Calculated properties

We ran rev-vdW-DF2 on a freestanding sheet of MoSeTe (P6<sub>3</sub>mc) (number of layers: 2) (remark: doubtful) and found that its electron affinity is 4.96 eV.
We ran GGA-PBEsol on W<sub>4</sub>Ti (001) (C2/m) (8.2 Å slab) and found that its mean distance to the nearest neighbour is 2.588 Å, its distance between the film's outermost nuclei is 6.967 Å and its shortest distance between two atoms is 2.482 Å.
When TiHf<sub>3</sub>La<sub>4</sub>O<sub>14</sub> (R-3m) is calculated with PW91, the mean electron mass is 2.27 m_e.
When Mn substituting for Mg in Na4MgAu (I422) (1 in 4) is calculated with GGA-PBEsol, the density of states within about 0.4 eV of the Fermi level is 0.438 states/eV per atom, the spin polarisation near the Fermi level is -12.86 %, the net spin moment of the cell is 4.285 μB and the largest spin moment on one atom is 4.040 μB.
We ran GGA-PBE on In<sub>6</sub>PSb<sub>5</sub> (P-3m1) and found that its lattice constant a is 4.216 Å, its lattice constant c is 21.59 Å, its density is 6.639 g/cm³, its mean distance to the nearest neighbour is 2.989 Å and its shortest distance between two atoms is 2.835 Å.
We ran GGA-PBE on a neutral Vac<sub>Si</sub> center (site 2 of 4) in TiSiC<sub>2</sub> (P1) (supercell of 48 atoms) (remark: doubtful: the moment doesn't fit the electron count, so bands are partly filled on this k-mesh) and found that its net spin moment of the cell is 1.343 μB and its largest spin moment on one atom is 0.384 μB.
When MoHfCN (11-20) (P3m1) (8.8 Å slab) is calculated with GGA-PBE, the work function is 3.89 eV.
We ran WC on GaBP<sub>2</sub> (11-20) (P3m1) (3.5 Å slab) (remark: doubtful: it includes the strain energy of another functional's geometry) and found that its surface energy is 0.60 J/m2.
When KNaVF6 (F-43m) is calculated with MS2 (remark: doubtful), the density of states within about 0.4 eV of the Fermi level is 0.424 states/eV per atom and the spin polarisation near the Fermi level is 100 %.
When a freestanding sheet of BiSbTe<sub>3</sub> (C2/m) (layer count 1) is calculated with HSE06@PBE, the theoretical smallest direct gap is 1.354 eV.
When Ni<sub>2</sub>HfSi<sub>2</sub> (100) (I4/mmm) (9.3 Å slab) is calculated with WC (remark: doubtful: it includes the strain energy of another functional's geometry), the surface energy is 2.60 J/m2.
When SnCdAsP (I2<sub>1</sub>2<sub>1</sub>2<sub>1</sub>) is calculated with LDA, the energy of mixing from CdSnAs2 and CdSnP2 in the I-42d structure is 2.786 meV/atom.
We ran GGA-PBEsol on Fe8Co4Ni3Pd (Pmm2) and found that its net moment is 1.77 μB/atom.
We ran GGA-PBEsol on a neutral Li<sub>i</sub> center in Ti<sub>3</sub>ZrO<sub>8</sub> (Cm) (36-site supercell, all Δμ = 0 relative to the elemental phases) and found that its defect formation energy is -1.63 eV.
We ran PW91 on the (11-20) surface of PbSnSTe (R3m) (4.3 Å film) and found that its ionization energy is 4.68 eV.
When 1T-hafnium disulphide (P-3m1) is calculated with PET-OMAD-S+D3(BJ) (machine-learned potential), the volume is 20.3 Å³/atom.
We ran RPBE on a neutral Ga-on-Sc antisite (site 2 of 2) in Sc2InGaO6 (Cm) (30-atom cell) and found that its theoretical widest gap near the Fermi level is 3.042 eV and its theoretical gap between filled and empty levels is 3.042 eV.
When titania (TiO<sub>2</sub>) (P6<sub>2</sub>22) is calculated with r²SCAN, the volume is 19.8 Å³/atom. Measurements on TiO2 (P42/mnm) find a volume of 10.41 Å³/atom (diffraction).
We ran revPBE on a neutral Vac<sub>Si</sub> center (next to 1 C) in Si<sub>3</sub>CGe<sub>2</sub> (Cm) (30-site supercell, all Δμ = 0 relative to the elemental phases) (remark: doubtful: it includes the strain energy of another functional's geometry) and found that its defect formation energy is 1.43 eV.
We ran HSE on YSc<sub>4</sub>N<sub>5</sub> (100) (C2/m) (18.8 Å slab) and found that its theoretical smallest direct gap is 1.194 eV.
We ran PBE+D3(BJ) on rock salt muriate of potash (001) (9.4 Å slab) and found that its electron affinity is 1.19 eV. Measurements on KCl (Fm-3m) find an electron affinity of 0.413 eV.
When SnTiCo<sub>2</sub>O<sub>6</sub> (R3) is calculated with LDA, the net moment is 0.60 μB/atom.
We ran PBE+D3(BJ) on a sheet of W2Se3S (Cm) (1 layer) and found that its cleavage energy is 0.57 J/m2.
When ZnHgMgTe<sub>3</sub> (P3m1) is calculated with GGA-PBE, the energy of formation is -0.48 eV/atom.